Calculated properties

## TiSiC2 in P-4m2, +1% biaxial strain in the (110) plane
BLYP results
volume per atom: 12.3 Å^3/atom

## W in Im-3m, -3% biaxial strain in the (001) plane
GFN1-xTB (tight binding) results
volume per atom: 16.6 Å^3/atom
measured: unstrained W (Im-3m): volume = 15.85 Å³/atom (diffraction)